Simulation summary

DFT-r2SCAN gives the (0 1 1) facet of VAlBO4 (Imma, orthorhombic) a VBM depth below vacuum of 3.19 eV.
r2SCAN+U predicts that iron(II,III) oxide (Fe3O4) (I41/amd, tetragonal) has a net spin moment of 0.86 μB/atom. As measured, Fe3O4 (Fd-3m) has a saturation moment per atom of 0.586 μB (approximate).
r2SCAN+rVV10 predicts that Au2GeSiP2 (P1, triclinic) has a density ρ of 8.03 g/cc, a ΔE vs. competing phases of -17 meV per atom and a cohesive energy Ec of 4.14 eV/atom.
DFT-HSE06 predicts that La4Fe6O15 (Cm) has a computed smallest direct gap of 3.26 eV.
r2SCAN+rVV10 predicts that Al2GeSiTe6 (R-3, rhombohedral) has a heat of formation of -0.31 eV/atom.
r2SCAN+rVV10 gives SrAuSb (F-43m) a density ρ of 7.96 g/cc, a ΔE vs. competing phases of 149 meV per atom, a cohesive energy Ec of 3.70 eV/atom and an electronic density of states at the Fermi level N(EF) of 0.01 per eV per atom.
r2SCAN+rVV10 predicts that Zn3Co2Sb4 (P-1, triclinic) has a density ρ of 8.05 g/cc, a ΔE vs. competing phases of 103 meV per atom, a cohesive energy Ec of 2.93 eV/atom and an electronic density of states at the Fermi level N(EF) of 0.19 per eV per atom.
r2SCAN+U gives CoAcO3 (C2/c, monoclinic) a maximum local magnetic moment of 2.88 μB, a saturation magnetic polarisation Js of 0.00 T and a magnetic energy difference ΔE = E_other − EFM (lowest-energy other order) of -1 meV per magnetic atom.
DFT-r2SCAN predicts that Zn2Lu2O5 (I41/a, tetragonal) has a density ρ of 8.05 g/cc and a cohesive energy Ec of 5.67 eV/atom.
DFT-r2SCAN gives the (131) surface of YAlB4 (Cmmm) a vacuum work function of 4.00 eV.
r2SCAN+U+rVV10 gives BiFe3O6 (Pm) a heat of formation of -1.56 eV/atom.
r2SCAN+rVV10 predicts that SnZrHfO6 (Pna21, orthorhombic) has a net spin moment of 0.00 μB/atom.
r2SCAN+rVV10 predicts that soddyite (U2SiO8·2H2O) has a V/N of 12.5 Å^3/atom. Experiment gives it a volume of 12.83 Å³/atom (diffraction).
r2SCAN+U+rVV10 gives V2SnO5 (P21/c, monoclinic) a V/N of 10.8 Å^3/atom.
r2SCAN+rVV10 predicts that Sn3Al2N4 (P-3m1, trigonal) has a V/N of 14.2 Å^3/atom.